| Compound | Space group | System | measured | Method | Remark | Result |
|---|---|---|---|---|---|---|
| trigonal barium iron tin oxide (Ba3FeSn2O9) | P-3m1, No. 164 | -1.6% [11-20] uniaxial strain | - | PET-OMat-S (machine-learned potential) | - | volume 14.2 Å³ per atom |
| tetragonal scandium titanium zinc nitride (Sc2TiZnN) | P4/mmm, No. 123 | uniaxial strain ∥ [001]: -4.5%, transverse dimensions constant | - | LDA | - | theoretical energy band gap 0.00 eV |
| trigonal cadmium mercury zinc telluride (CdHgZnTe3) | P3m1, No. 156 | - | - | r2SCAN | - | C33 77.74 GPa; C44 14.39 GPa; VRH Poisson's ratio 0.329; polycrystalline longitudinal sound velocity 3.178 km s⁻¹; polycrystalline transverse sound velocity 1.603 km s⁻¹; Debye characteristic temperature from elastic data 167.0 K |
| tetragonal intermetallic TiNiAl2 | P4/mmm, No. 123 | - | - | r2SCAN | - | DOS within ~0.2 eV of EF 0.452 states/eV per atom; mean Fermi velocity ⟨vF⟩ 4.365 10⁵ m/s |
| trigonal ClEu2H3 | P-3m1, No. 164 | ε_biax = +2.4% in the (0001) plane | - | PBEsol | - | theoretical energy band gap 0.00 eV |
| monoclinic vanadium chromium phosphide (VCrP8) | C2, No. 5 | - | - | r2SCAN | - | average distance from each atom to its closest neighbor 2.227 angstrom |
| hexagonal indium nitride | - | - | InN (F-43m): highest zone-centre phonon 457 cm⁻¹ (film, Raman scattering) | PET-OMat-S+D3(BJ) (machine-learned potential) | without LO-TO splitting | highest phonon wavenumber at q = 0 (without LO–TO splitting) 556 cm-1 |
| hexagonal calcium palladium copper phosphide (Ca2PdCuP2) | P-6m2, No. 187 | ε_biax = -1% in the (0001) plane | - | r2SCAN | - | DOS within ~0.2 eV of EF 0.190 states/eV per atom; E_strain 3.167 meV per atom; mean biaxial stress (tension positive) -2.604 GPa |
| monoclinic tin platinum sulfide (Sn2PtS6) | C2/m, No. 12 | ε_biax = -1.5% in the (001) plane | - | PET-OMat-S+D3(BJ) (machine-learned potential) | - | volume 20.3 Å³ per atom |
| tetragonal strontium calcium ruthenium oxide (Sr2CaRuO6) | I4/m, No. 87 | - | - | MACE-MPA-0 (machine-learned potential) | - | lowest Γ-point phonon frequency excluding acoustic modes (imaginary reported as negative) -66.82 cm-1 |
| trigonal Cd2Pb4Se5Te | P-3m1, No. 164 | - | - | PBEsol | - | lowest Γ-point phonon frequency excluding acoustic modes (imaginary reported as negative) 29.30 cm-1 |
| BiOI (bismuth oxyiodide) | - | nanosheet, biaxially strained in plane by +2.25% | - | PBEsol | - | E_vac − E_CBM 5.08 eV |